Computed values

Task: estimate the HSE06 result for the (001) surface of CuTaS3 (Pnma) (17.5 Å film).
Answer: theoretical minimum vertical band gap 1.209 eV
Measurements on bulk CuTaS3 (Pnma) find a band gap of 1.24 eV (photoluminescence).

Q: What does HSE06@PBE give for t-hafnium dioxide (1 0 0) (film thickness 5.4 Å)?
A: The theoretical minimum vertical band gap is 4.297 eV.
Experiment gives bulk HfO2 (phase not stated) a smallest direct gap of 5.9 eV.

Task: estimate the PBE result for phenacite-type germanium(IV) nitride (0001) (film thickness 7.7 Å).
Answer: theoretical minimum vertical band gap 0.721 eV

Q: What does PBEsol+D3(BJ) give for chalcopyrite silver aluminum disulfide?
A: The theoretical minimum vertical band gap is 1.805 eV.
When it is measured, the band gap is 3.19 eV (single crystal, 300 K, thermoreflectance).

Q: What does PBEsol give for a (11-20) thin film of GaP (gallium(III) phosphide) (≈8-Å-thick layer)?
A: The theoretical minimum vertical band gap is 1.913 eV.

Q: What does HSE06@PBE give for the (10-10) surface of wurtzite GeC (P63mc) (14.1 Å film, hydrogen-capped)?
A: The theoretical minimum vertical band gap is 3.397 eV.

Task: estimate the HSE06@PBE result for rhombohedral ordered CdS0.5Se0.5 (R3m).
Answer: theoretical minimum vertical band gap 1.542 eV

Q: What does HSE06@PBE give for orthorhombic AlNbO4 (aluminium niobate) (Cmmm)?
A: The theoretical minimum vertical band gap is 3.445 eV.

Task: estimate the PBE0@PBE result for orthorhombic Si2CN4 (1 0 0) (Aea2) (film thickness 11.1 Å).
Answer: theoretical minimum vertical band gap 5.904 eV

Q: What does PBE give for rhombohedral YRbS2 (11-20) (R-3m) (film thickness 6.1 Å)?
A: The theoretical minimum vertical band gap is 1.815 eV.

Q: What does HSE06 give for tetragonal ordered Na0.5Li0.5Cl (P4/mmm)?
A: The theoretical minimum vertical band gap is 7.049 eV.

Q: What does PBE+D4 give for trigonal CeOS (P3m1) (remark: doubtful: the gap is so narrow that the bands may be crossed or inverted)?
A: The theoretical minimum vertical band gap is 0.331 eV.

Q: What does PBE+D3(BJ) give for a two-dimensional crystal of monoclinic ordered ScSbS1.5Te1.5 (Cm) (2L)?
A: The theoretical minimum vertical band gap is 0.787 eV.

Task: estimate the rev-vdW-DF2 result for orthorhombic ordered W0.5Mo0.5Te2 (Pmma).
Answer: theoretical minimum vertical band gap 0.818 eV

Q: What does HSE06 give for a two-dimensional crystal of hexagonal BN (boron nitride) (P-6m2) (3L)?
A: The theoretical minimum vertical band gap is 5.924 eV.
In experiments on BN (hexagonal (h-BN), P63/mmc), the smallest direct gap is 6.4 eV (film, 300 K, photocurrent spectroscopy).

Task: estimate the HSE06@PBE result for the (11-20) surface of In2GaAlP4 (P3m1) (6.1 Å film).
Answer: theoretical minimum vertical band gap 1.863 eV

Q: What does HSEsol give for a (100) thin film of In2NP (thickness: approx. 8 Å, indexing: ordered cell, substitution: As for outermost P)?
A: The theoretical minimum vertical band gap is 1.616 eV.

Q: What does PBE give for a two-dimensional crystal of CdI2-type platinum diselenide (2L)?
A: The theoretical minimum vertical band gap is 0.832 eV.

Task: estimate the PBE result for rhombohedral Al2NP (11-20) (R3m) (film thickness 6.9 Å).
Answer: theoretical minimum vertical band gap 1.387 eV

Task: estimate the PBE+D3(BJ) result for a two-dimensional crystal of monoclinic ordered W0.5Mo0.5S0.5Te1.5 (Cm) (2L).
Answer: theoretical minimum vertical band gap 0.837 eV

Q: What does PBE+D3 give for cubic zinc(II) selenide (1 1 0) (film thickness 4.0 Å)?
A: The theoretical minimum vertical band gap is 2.654 eV.
In experiments on bulk ZnSe (zincblende, F-43m), the band gap is 2.67 eV.

Task: estimate the HSE06@PBE result for the (10-10) surface of wurtzite ZnS (P63mc) (6.6 Å film).
Answer: theoretical minimum vertical band gap 3.585 eV
Experiment gives bulk ZnS (2H, P63mc) a band gap of 3.91 eV (2 K, gap at Gamma).

Q: What does PBE+D3(BJ) give for the (010) surface of Ga3AlAs4 (Cm) (8.1 Å film)?
A: The theoretical minimum vertical band gap is 1.544 eV.
In experiments on Ga0.75Al0.25As (alloy, F-43m), the band gap is 1.81 eV (film, 300 K, direct, reflectivity).

Q: What does PBEsol give for a (11-20)-oriented surface of rhombohedral LiInO2 (lithium indium oxide) (R-3m) (film thickness 6.4 Å)?
A: The theoretical minimum vertical band gap is 1.588 eV.

Q: What does r²SCAN give for orthorhombic RbO (0 1 0) (Immm) (film thickness 11.9 Å)?
A: The theoretical minimum vertical band gap is 1.683 eV.

Task: estimate the HSE06 result for a two-dimensional crystal of rhombohedral PbSb2Te4 (R-3m) (1L).
Answer: theoretical minimum vertical band gap 1.318 eV

Q: What does HSE06@PBE give for the (100) surface of stishovite (SiO2) (P42/mnm) (6.3 Å film)?
A: The theoretical minimum vertical band gap is 6.669 eV.
As measured, bulk SiO2 (P42/mnm) has an optical gap of 8.75 eV (single crystal, 290 K, optical absorption threshold).

Task: estimate the HSE06@PBE result for the (100) surface of orthorhombic ZnGeN2 (Pna21) (8.2 Å film).
Answer: theoretical minimum vertical band gap 2.421 eV
Measurements on bulk ZnGeN2 (Pna21) find a band gap of 3.2 eV.

Task: estimate the PBE0@PBE result for the (0001) surface of corundum-type In2O3 (R-3c) (9.8 Å film).
Answer: theoretical minimum vertical band gap 3.348 eV
In the lab, bulk In2O3 (cubic, Ia-3) shows a band gap of 2.8 eV (direct).

Q: What does PBE give for monoclinic ordered Hf0.5Ti0.5S2 (0 1 0) (Pc) (film thickness 18.6 Å)?
A: The theoretical minimum vertical band gap is 0.821 eV.

Task: estimate the HSE06 result for orthorhombic In3P2Sb (0 1 0) (Imm2) (film thickness 19.3 Å).
Answer: theoretical minimum vertical band gap 0.989 eV

Q: What does PBE0@PBE give for orthorhombic barium bromide (Pnma)?
A: The theoretical minimum vertical band gap is 6.213 eV.